Calculated properties

* SrMg2Cu2 (No. 69): hybrid DFT (HSE06) density of states within about 0.4 eV of the Fermi energy 0.439 states/eV per atom, Γ-point frequency of the computational cell's topmost phonon branch 247.7 cm^-1
* MgZnSi2Sb3P (P1), -1.6% uniaxial strain along [001]: hybrid DFT (HSE06) cell parameter a 6.017 Å, cell parameter along the b axis 6.109 Å, c 7.000 Å, density ρ 4.312 g/cm³, average nearest-neighbor distance 2.433 Å, shortest Si nearest-neighbour distance 2.265 Å
* Au6ZnCu2 (No. 2): DFT-PBEsol formation energy -0.10 eV per atom
* HfTiSi2O8 (No. 119): DFT (r2SCAN) modulus of rigidity (Hill average) 116.4 GPa, Young's modulus E in the Hill approximation 300.6 GPa, Γ-point frequency of the computational cell's topmost phonon branch 1070 cm^-1, E_mix (ref. HfSiO4 and TiSiO4, both I41/amd) 15.53 meV per atom, polycrystalline Poisson's ratio ν (Hill average) 0.291, polycrystalline longitudinal sound velocity 8.437 km/s
* costibite (cobalt sulfoantimonide): HSE12s (remark: doubtful) theoretical Eg (direct) 1.327 eV; vs expt.: CoSbS (Pbca): band gap 0.69 eV (polycrystal, Arrhenius slope of the intrinsic resistivity above 700 K)
* β-arsenic(III) telluride (No. 166), biaxial ε∥ = +1.6%, (0001) plane: DFT (LDA) mean atomic volume 26.9 A^3/atom; vs expt.: unstrained As2Te3 (C2/m): volume 28.25 Å³/atom (diffraction)
* PbZn3Te4 (No. 215): PET-OMat-S (machine-learned potential) lowest zone-centre optic mode frequency (negative when imaginary) 19.86 cm^-1
* CaLa2Pt3 (P4/mmm): r2SCAN+SOC density of states within about 0.4 eV of the Fermi energy 0.480 states/eV per atom
* RbK2ReO4 (No. 82), biaxial ε∥ = -0.8%, (001) plane: LC-ωPBE theoretical Eg (direct) 9.257 eV, strain energy 0.557 meV per atom, direction-averaged in-plane stress σip (positive for tension) -0.585 GPa
* NiCo2Pt (P4/mmm): DFT-PBEsol formation energy -0.06 eV per atom
* In2Ga2AlSb5 (I-4m2): hybrid DFT (HSE06) electron effective mass m* 0.04 m_e
* WAlO4 (No. 12), biaxial ε∥ = -1%, (010) plane: PET-OMat-S+D3(BJ) (machine-learned potential) (remark: doubtful) strain energy 2.589 meV per atom, direction-averaged in-plane stress σip (positive for tension) -3.953 GPa
* Lu4NbV3Si4 (No. 121): BEEF-vdW density of states within about 0.4 eV of the Fermi energy 0.718 states/eV per atom, spin polarisation near the Fermi level 5.31 %
* Zn2Hg4Se5Te (P3m1): SOGGA lowest zone-centre optic mode frequency (negative when imaginary) 16.25 cm^-1
* LaAuO2 (No. 166): DFT-PBEsol mean atomic volume 18.9 A^3/atom
* CaRh2P2 (No. 139): DFT-PBEsol (remark: without LO-TO splitting) highest optical phonon frequency at Γ 423 cm^-1